delta′-niobium mononitride (+2.4% strain along the [0001] axis, no transverse cell relaxation) was studied in PBE, where its mean density of states in a window of roughly ±0.2 eV centred on E$_F$ equals 0.196 states/eV per atom, its Fermi-surface average of v$_F$ equals 4.249 10⁵ m/s, its energy relative to the unstrained structure equals 11.47 meV/atom and its axial stress under uniaxial loading (tensile positive) equals 13.88 GPa. β-Sn3N4 (P63/m) was studied in PET-MAD-S 1.6 (machine-learned potential), where its minimum optical phonon frequency ω$_{min}$ at the Γ point (imaginary modes negative) equals 42.55 cm⁻¹. Within PBEsol, Ga2AlSb3 (I-4m2) is found to have a computed bandgap energy of 0.36 eV. Fe$_3$GeS$_4$O (P$\bar{6}$m2, no. 187) was studied in PBEsol (remark: doubtful: it includes the strain energy of another functional's geometry), where its formation energy from the elements equals -0.24 eV atom⁻¹. ThV$_2$H$_2$ (P6/mmm, no. 191) (with the lattice vectors of ThCu$_2$H$_2$) was studied in PBEsol, where its mean density of states in a window of roughly ±0.2 eV centred on E$_F$ equals 0.953 states/eV per atom. L12 Ni3Fe (Pm-3m) (at 7.5 GPa) was studied in MACE-MPA-0 (machine-learned potential), where its minimum optical phonon frequency ω$_{min}$ at the Γ point (imaginary modes negative) equals 210.1 cm⁻¹. CdHgZnS$_3$ (P3m1, no. 156) (under biaxial strain of -2.4% in the (0001) plane) was studied in PBEsol (remark: without LO-TO splitting), where its highest Γ-point phonon frequency equals 334 cm⁻¹. Within PBE, FeZnSSe (Cm, no. 8) is found to have a maximum spin magnetic moment on a single atom of 3.016 μB. antiperovskite La3InN (Pm-3m) was studied in PBE, where its ρ equals 6.676 g cm⁻³, its average distance from each atom to its closest neighbor equals 2.782 Å, its lattice parameter a equals 5.139 Å and its mean distance between the nitrogen site and the 6 closest atoms equals 2.569 Å. In experiments on it, the density is 6.821 g/cm³ (cubic, calculated from X-ray lattice parameter) and a = 5.102 Å (single crystal, single-crystal diffraction). A sheet of WMoSe4 (+2% biaxial strain in its plane) was studied in SCAN, where its average electron effective mass equals 0.37 m_e. HfMoTiN3 (Imm2) (+2% biaxial strain in the (001) plane) was studied in PET-MAD-S 1.6 (machine-learned potential), where its volume per atom equals 10.7 A^3/atom. Ba$_2$LaNbS$_6$ (C2/m, no. 12) (under biaxial strain of -0.8% in the (001) plane) was studied in HSE06@PBE, where its computed direct band gap equals 1.867 eV. selenium (P3$_1$21, no. 152) (uniaxial strain ∥ [11$\bar{2}$0]: -1%) was studied in PET-OMAD-S+D3(BJ) (machine-learned potential), where its volume per atom equals 22.2 A^3/atom. Measurements on unstrained Se (P3121) find a volume of 27.26 Å³/atom (diffraction). Within LDA, Mo3VS7Se (Cm) (at 6 GPa) (remark: doubtful) is found to have a mean density of states in a window of roughly ±0.4 eV centred on E$_F$ of 0.244 states/eV per atom. Within PBE, Hf$_2$Ta$_3$C$_5$ (R$\bar{3}$m, no. 166) (under 1.5 GPa) is found to have a lattice parameter a of 3.206 Å, a c-axis lattice parameter of 39.27 Å, a ρ of 13.68 g cm⁻³, an average distance from each atom to its closest neighbor of 2.257 Å, a minimum distance from Ta to its nearest neighbors of 2.242 Å and a maximum distance from Ta to its first-shell neighbors of 2.250 Å. Within revPBE, PbSi7C8 (P3m1) is found to have a computed bandgap energy of 0.15 eV.